DFT results

compound & symmetry & system & theory & remark & highest Γ-point phonon frequency [1/cm] & experimental value \\
\hline
tetragonal Ni$_{5}$SiAs & #123 & -0.5% uniaxial strain along [001] & DFT-r2SCAN & without LO-TO splitting & 330 & - \\
monoclinic SnSe$_{2}$O$_{6}$ & #14 & - & DFT-PBEsol & without LO-TO splitting & 849 & - \\
triclinic NaAgHgGeSSe$_{3}$ & #1 & +1% biaxial strain in the (010) plane & DFT-r2SCAN & without LO-TO splitting & 362 & - \\
rhombohedral ThOsH$_{6}$ & #166 & +1% biaxial strain in the (10-10) plane & DFT-PBEsol & without LO-TO splitting & 2042 & - \\
L12 ZrIr$_{3}$ & - & - & DFT-r2SCAN & without LO-TO splitting & 206 & - \\
tetragonal Zr$_{2}$RuIn & #123 & - & DFT-r2SCAN & without LO-TO splitting & 209 & - \\
orthorhombic Cd$_{4}$PbS$_{3}$Se$_{2}$ & #44 & - & DFT-r2SCAN & without LO-TO splitting & 273 & - \\
Ru & - & +1.5% uniaxial strain along [11-20] & EAM (force field) & without LO-TO splitting & 335 & - \\
orthorhombic InGa$_{3}$Sb$_{4}$ & #38 & - & DFT-r2SCAN & without LO-TO splitting & 212 & - \\
tetragonal Ga$_{5}$P$_{2}$As$_{2}$Sb & #119 & - & GFN1-xTB (tight binding) & without LO-TO splitting & 319 & - \\
orthorhombic PtSi & Pnma & - & SevenNet-l3i5 (machine-learned potential) & without LO-TO splitting & 362 & - \\
tetragonal MoPt$_{4}$ & #87 & +1% biaxial strain in the (001) plane, other dimensions held & MEAM (force field) & without LO-TO splitting & 171 & - \\
rhombohedral GaAl$_{3}$SbAs$_{3}$ & #160 & -3.6% uniaxial strain along [1-100] & DFT-r2SCAN & without LO-TO splitting & 375 & - \\
tetragonal HgZnTe$_{2}$ & #122 & - & PET-OMAD-S (machine-learned potential) & without LO-TO splitting & 183 & - \\
hexagonal Sc$_{2}$N & #186 & - & HSE12 & without LO-TO splitting & 466 & - \\
1T-NbTe2 & P-3m1 & -1.5% uniaxial strain along [1-100], other dimensions held & r2SCAN+D3(BJ) & without LO-TO splitting & 268 & unstrained NbTe2 (monoclinic distorted 1T, C2/m): highest zone-centre phonon = 254.1 cm⁻¹ (Raman spectroscopy) \\
beta-HgS & #216 & +3% biaxial strain in the (001) plane & WC & doubtful: the pseudopotential, basis or grid may have caused an error; without LO-TO splitting & 213 & HgS (F-43m): highest zone-centre phonon = 177 cm⁻¹ (film, optical spectra) \\
Cs2Cd2SnTe4 & C2/m & -2% uniaxial strain along [100] & DFT-PBEsol & without LO-TO splitting & 160 & - \\
hexagonal Au$_{2}$Cu$_{3}$In & #187 & - & DFT-PBEsol & without LO-TO splitting & 245 & - \\
InAl3AsP3 & Amm2 & - & DFT-r2SCAN & without LO-TO splitting & 416 & - \\
NiSi2 & Fm-3m & - & DFT-r2SCAN & without LO-TO splitting & 334 & - \\
Ca2SbN3 & C2/c & - & DFT-HSE06 & without LO-TO splitting & 681 & - \\
Ba2SrTi3O9 & P3m1 & - & MACE-MPA-0 (machine-learned potential) & without LO-TO splitting & 782 & - \\
hexagonal MoGaB$_{4}$ & #191 & - & MACE-MPA-0 (machine-learned potential) & without LO-TO splitting & 788 & - \\